Crystal, Symmetry, System, lab value, Method, Atomic volume [Å³/atom]
beta-GaSe, P6_3/mmc, +0.75% uniaxial strain along [1-100], unstrained GaSe (P63/mmc): volume = 24.24 Å³/atom (diffraction), HSE06+D3, 25.2